First-principles data

PBE+D3(BJ) predicts that orthorhombic zinc silicon nitride has a calculated direct band gap of 3.484 eV.
HSE06+D3(BJ) gives a 2D sheet of 6H-cadmium(II) iodide (space group P-3m1, #164) (2L) a calculated direct band gap of 3.504 eV. Experiment gives CdI2 (P63mc) a smallest direct gap of 3.8 eV (at an unstated temperature, by optical reflectivity, on a single crystal).
HSE06@PBE predicts that a (0001)-oriented surface of GaAlO3 (space group R-3, #148) (8.8 Å thick) has a calculated direct band gap of 5.520 eV. Measurements on GaAlO3 (alloy, R-3c) find a band gap of 6.45 eV (film, XPS energy-loss onset).
DFT (PBE) predicts that a (100)-oriented surface of ordered Hf0.5Ti0.5O2 (space group Pmma, #51) (3.9 Å thick) has a calculated direct band gap of 2.944 eV.
HSE06 hybrid DFT predicts that a (110)-oriented surface of beryllium telluride (space group F-43m, #216) (9.9 Å thick) has a calculated direct band gap of 2.975 eV. Experimentally, bulk BeTe (F-43m) has a smallest direct gap of 4.2 eV.
DFT-LDA predicts that a (10-10)-oriented surface of zinc telluride (space group P6_3mc, #186) (7.4 Å thick) has a calculated direct band gap of 1.528 eV. Experimentally, bulk ZnTe (cubic, F-43m) has a band gap of 2.2 eV (298 K).
DFT (PBEsol) predicts that a (11-20)-oriented surface of aluminium oxide (space group R3m, #160) (6.0 Å thick) has a calculated direct band gap of 4.033 eV. Experiment gives bulk Al2O3 (R-3c) a band gap of 9.0 eV.
HSE06@PBE predicts that a (11-20)-oriented surface of Y2SSe2 (space group P-6m2, #187) (8.8 Å thick) has a calculated direct band gap of 1.877 eV.
r²SCAN+D3(BJ) gives Zr3Se2S4 (space group P-1, #2) a calculated direct band gap of 1.462 eV.
PBE+D3 predicts that a 2D sheet of cadmium(II) chloride (space group R-3m, #166) (1L nanosheet) has a calculated direct band gap of 4.012 eV. Measurements on bulk CdCl2 (R-3m) find a band gap of 6.4 eV (single crystal, near-normal-incidence reflectance).
HSE06@PBE predicts that a 2D sheet of 3R-molybdenum(IV) selenide (4L) has a calculated direct band gap of 1.942 eV. As measured, bulk MoSe2 (P63/mmc) has a smallest direct gap of 1.57 eV (300 K, A exciton transition energy, exciton binding not added).
HSE06 hybrid DFT predicts that WTeS (space group C2/m) has a calculated direct band gap of 1.566 eV.
HSE06@PBE gives a (10-10)-oriented surface of Mg2SnZn3S3Se3 (space group P31m, #157) (18.1 Å thick) a calculated direct band gap of 1.940 eV.
HSE06@PBE gives a sheet of InTe (space group P-6m2) (2 layers) a calculated direct band gap of 1.542 eV. Measurements on InTe (P63/mmc) find a band gap of 1.8 eV (film, 2 layers, scanning tunnelling spectroscopy).
DFT (PBE) gives hexagonal diamond elemental silicon (space group P6_3/mmc, #194) a calculated direct band gap of 0.980 eV. In experiments on Si (diamond structure, Fd-3m), the smallest direct gap is 3.35 eV (at Gamma point).
PBE+D3(BJ) gives a 2D sheet of InSbSe3 (space group R3m, #160) (2L) a calculated direct band gap of 0.823 eV. As measured, bulk InSbSe3 (Pnma) has a band gap of 0.92 eV (optical measurement).
WC predicts that the (100) surface of HfO2 (space group P42/nmc) (9.0 Å film) has a calculated direct band gap of 3.320 eV. As measured, bulk HfO2 (phase not stated) has a smallest direct gap of 5.9 eV.
PBE+D3(BJ) gives a 2D sheet of molybdenum sulfoselenide (space group C2/m, #12) (2L) a calculated direct band gap of 1.450 eV.
r2SCAN meta-GGA gives SnMgO2 (space group P2_1/m, #11) a calculated direct band gap of 2.655 eV.
HSE03 predicts that a 2D sheet of PbZnSe2 (space group R3m, #160) (2L) has a calculated direct band gap of 1.558 eV.
RPBE gives a (010)-oriented surface of Sn2Ge2SeTe3 (space group Cm, #8) (4.3 Å thick) a calculated direct band gap of 0.926 eV.
HSE06 hybrid DFT predicts that SrMg2N2 (space group P-3m1, #164) has a calculated direct band gap of 2.764 eV.
HSE06@PBE gives a (10-10)-oriented surface of ordered Ge0.75Si0.25 (space group P6_3mc, #186) (3.4 Å slab, dangling bonds saturated with H) a calculated direct band gap of 2.553 eV.
HSE06@PBE gives a 2D sheet of ordered Mg0.5Zn0.5I2 (space group P2/m, #10) (1L nanosheet) a calculated direct band gap of 3.285 eV.
PBE0@PBE predicts that yttrium orthoniobate (space group P2/c, #13) has a calculated direct band gap of 6.513 eV. Experimentally, YNbO4 (C2/c) has an optical gap of 4.3 eV (luminescence excitation spectrum).
rev-vdW-DF2 gives a 2D sheet of germanane (germanium monohydride) (space group P-3m1, #164) (2L) a calculated direct band gap of 0.902 eV.
DFT-LDA predicts that a sheet of InSe (space group R3m) (2 layers) has a calculated direct band gap of 1.035 eV. In experiments on bulk InSe (rhombohedral, R3m), the smallest direct gap is 1.35 eV.
DFT-LDA gives ScInAl2O6 (space group P-3m1, #164) a calculated direct band gap of 3.049 eV.
DFT (PBE) gives the (110) surface of chalcopyrite LiInTe2 (space group I-42d) (4.6 Å film) a calculated direct band gap of 1.761 eV. In the lab, bulk LiInTe2 (chalcopyrite, I-42d) shows a band gap of 1.46 eV.
PBE0@PBE predicts that a (001)-oriented surface of KAgSiO3 (space group C2/c, #15) (5.0 Å thick) has a calculated direct band gap of 4.939 eV.
DFT-LDA gives a (100)-oriented surface of dicesium trisulfide (space group Cmc2_1, #36) (11.4 Å thick) a calculated direct band gap of 1.296 eV.
PBE0@PBE predicts that a 2D sheet of α-platinum(IV) oxide (space group P-3m1, #164) (4L) has a calculated direct band gap of 4.234 eV.